DFT results

rutile TiO2 [P42/mnm] by r2SCAN with independent particles and HSE06's gap, at 589 nm => birefringence Δn at 589 nm for a photon energy below the direct gap 0.202, sub-direct-gap refractive index n(589 nm) 2.57
Li6CaCd2O6 [R-3] by r2SCAN => electron band mass 0.49 m₀
Ruddlesden-Popper Sr2TiO4 by HSE06 => calculated minimum direct band gap 3.76 eV, theoretical density 5.05 g/cm^3, energy above the convex hull of competing phases -11 meV atom⁻¹; vs expt.: density = 4.7 g/cm³
CsSnIBr2 [P4/mbm] by HSE06 => calculated VBM–CBM gap 0.83 eV; vs expt.: CsSnIBr2 (alloy, Pm-3m): band gap = 1.65 eV (optical absorption onset)
Mg3IrAl5 [P-62m] by r2SCAN => enthalpy of formation -0.26 eV atom⁻¹
Pt2BeSi3 [P-4m2] by r2SCAN => volume per atom 15.0 Å^3/atom
LiCuHfS3 [Cmc21] by r2SCAN (remark: or more) => largest principal effective mass of holes 50 m₀
BiNi3S2 [I4/mmm] by r2SCAN => theoretical density 7.63 g/cm^3, energy above the convex hull of competing phases 167 meV atom⁻¹, energy of cohesion 3.89 eV atom⁻¹, density of states at the Fermi level 0.60 per eV per atom